{"compound": "Pd3Pt2Ni3", "space_group": "R3m", "system": "at 8 GPa", "method": "PBEsol", "cell length a [Å]": 2.661, "c-axis length [Å]": 50.55, "crystallographic density D_x [g/cm³]": 14.23, "mean nearest-neighbour (NN) spacing [Å]": 2.567, "smallest first-neighbour distance of platinum [Å]": 2.559, "longest Pt bond length in the first coordination shell [Å]": 2.771}
{"compound": "Cu4ZnCdSi2S4Se4", "space_group": "P1", "system": "+1% uniaxial strain along [010], other dimensions held", "method": "PBEsol", "effective mass of electrons [m_0]": 0.12}
{"compound": "In2Ge2O7", "space_group": "Fd-3m, no. 227", "system": "-0.75% biaxial strain in the (111) plane", "method": "PBEsol", "calculated E_g^dir [eV]": 1.444, "experimental value": "unstrained In2Ge2O7 (C2/m): band gap = 4.43 eV"}
{"compound": "In3Al5PAs7", "space_group": "Pm", "method": "HSE06", "lowest photon energy hν with α ≥ 10 μm⁻¹ [eV]": 2.901, "reflectivity R(λ = 589 nm) [%]": 29.26, "real part of the complex refractive index at 589 nm": 3.356, "k at 589 nm": 0.036, "real part of the complex refractive index at 193 nm": 1.629, "k at 193 nm": 2.771}
{"compound": "Pb2Li2STeF2", "space_group": "P4mm, no. 99", "method": "TASK", "effective mass of electrons [m_0]": 0.33}
{"compound": "MgHg2S2Se", "space_group": "I4mm, no. 107", "method": "r2SCAN", "crystallographic density D_x [g/cm³]": 7.355, "mean nearest-neighbour (NN) spacing [Å]": 2.675, "cell length a [Å]": 3.846, "c-axis length [Å]": 17.36, "average of the 6 shortest interatomic distances from the Hg site [Å]": 2.800}
{"compound": "MnCoSn", "space_group": "I4mm, no. 107", "method": "HISS", "remark": "doubtful", "bulk modulus B_0 [GPa]": 86}
{"compound": "Ti2Nb2CoAl7", "space_group": "Imm2, no. 44", "method": "r2SCAN", "calculated electronic band gap [eV]": 0.00}
{"compound": "As4SiS8", "space_group": "F-43m, no. 216", "system": "at 4.5 GPa", "method": "PBEsol", "calculated electronic band gap [eV]": 0.97}
{"compound": "La3Y3P2As4", "space_group": "C2, no. 5", "system": "-1.5% uniaxial strain along [010]", "method": "r2SCAN", "longest As bond length in the first coordination shell [Å]": 3.055, "average transverse strain [%]": 0.384}
{"compound": "CuCo2Sn2", "space_group": "Pmma, no. 51", "system": "-0.8% biaxial strain in the (100) plane", "method": "PBEsol+DMFT", "maximum long-time d-shell magnetic moment in the paramagnetic phase [μ_B]": 0.260, "maximum short-time (τ = 0) d-shell moment [μ_B]": 1.371, "m*/m_band": 1.451}
{"compound": "Li3VO4", "space_group": "I4/mmm, no. 139", "system": "on the lattice of Li3NbO4", "method": "evGW@r2SCAN", "calculated electronic band gap [eV]": 2.01, "experimental value": "unstrained Li3VO4 (Pmn21): optical gap = 3.87 eV (single crystal, UV-visible transmission edge)"}
{"compound": "Mg2In3MnS8", "space_group": "R-3m, no. 166", "method": "HSE06", "maximum local spin moment [μ_B]": 4.191}
{"compound": "Y4InS3", "space_group": "I4/mmm, no. 139", "method": "WC", "electronic DOS in a window of about ±0.2 eV centered on the Fermi energy [states/eV per atom]": 0.285}
{"compound": "ZnAl2Se2S2", "space_group": "P-4, no. 81", "method": "PBEsol", "mean atomic volume [Å^3/atom]": 21.9}
{"compound": "Rh2Pt3Cu2", "space_group": "R3m, no. 160", "method": "PET-OMat-S (machine-learned potential)", "mean atomic volume [Å^3/atom]": 14.2}
{"compound": "Bi2SbS4", "space_group": "Imma, no. 74", "system": "-1% uniaxial strain along [100]", "method": "r2SCAN", "cell length a [Å]": 7.837, "unit-cell parameter b [Å]": 11.15, "c-axis length [Å]": 8.511, "crystallographic density D_x [g/cm³]": 5.967, "mean nearest-neighbour (NN) spacing [Å]": 2.806, "smallest first-neighbour distance of bismuth [Å]": 2.789}
{"compound": "MgGeAs2", "space_group": "P-4m2, no. 115", "method": "PBEsol+D3", "mean atomic volume [Å^3/atom]": 24.0}
{"compound": "Pd4CuIn", "space_group": "C2/m", "method": "PET-OMAD-S (machine-learned potential)", "bulk modulus B_0 [GPa]": 167}
{"compound": "Ir4CuAuZn6", "space_group": "P2/m, no. 10", "method": "r2SCAN+SOC", "mean atomic volume [Å^3/atom]": 13.7}
{"compound": "RuWO5", "space_group": "C2/c, no. 15", "method": "PBEsol", "remark": "without LO-TO splitting", "highest Γ-point phonon frequency [cm^-1]": 888}
{"compound": "Co3Ni", "space_group": "R-3m, no. 166", "method": "MACE-MPA-0 (machine-learned potential)", "lowest zone-centre optic mode frequency (negative when imaginary) [cm^-1]": 101.5}
{"compound": "CsTlZn2P2", "space_group": "P-3m1, no. 164", "method": "PET-OMat-S (machine-learned potential)", "mean atomic volume [Å^3/atom]": 26.7}
{"compound": "NbW2S8", "space_group": "P-3m1, no. 164", "method": "rev-vdW-DF2", "crystallographic density D_x [g/cm³]": 4.544, "mean nearest-neighbour (NN) spacing [Å]": 2.211, "cell length a [Å]": 7.144, "c-axis length [Å]": 5.929, "average of the 6 shortest interatomic distances from the Nb site [Å]": 2.433}